Simulation summary

According to revPBE+D3(BJ), Zn3SSeTe (space group Cm) (uniaxial ε_[010] = -2.4%, ε_⊥ = 0) has a strain energy of 4.317 meV/atom and a σ_uniaxial (tensile > 0) of -2.537 GPa.
According to SevenNet-l3i5 (machine-learned potential), intermetallic HfZr2TaMo2 (space group Imm2) ((001) plane strained biaxially by -1.5%) has an average volume per atom of 19 Å³ per atom.
According to rev-vdW-DF2, Ta2I2F11 (space group C2) has an average DOS within approximately ±0.4 eV of the Fermi level of 0.193 states/eV per atom.
At the WC level, SiO2 (space group C2221) (uniaxial strain ε = +3% along [001]) (remark: doubtful: this method may have relaxed the cell to another structure than the given one) shows an average volume per atom of 16 Å³ per atom. Measurements on unstrained SiO2 (C2221) find a volume of 15.08 Å³/atom (diffraction).
At the DFT (PBE) level, Cr3Ge (space group Pm-3m) (-0.75% biaxial strain in the (111) plane) shows a calculated electronic band gap of 0.0 eV. Experimentally, unstrained Cr3Ge (A15, Pm-3n) has a band gap of 0 eV (a metal, no gap).
At the MACE-MPA-0 (machine-learned potential) level, KScPBr (space group R3m) shows an average volume per atom of 27 Å³ per atom.
At the DFT (PBEsol) level, ordered Ge0.5Sn0.5O2 (space group I41md) shows a calculated minimum direct band gap of 0.736 eV.
According to HSE06@PBE, ordered Ge0.5Si0.5O2 (space group P2/c) (under biaxial strain of +2% in the (001) plane, other dimensions fixed) has a calculated minimum direct band gap of 4.196 eV.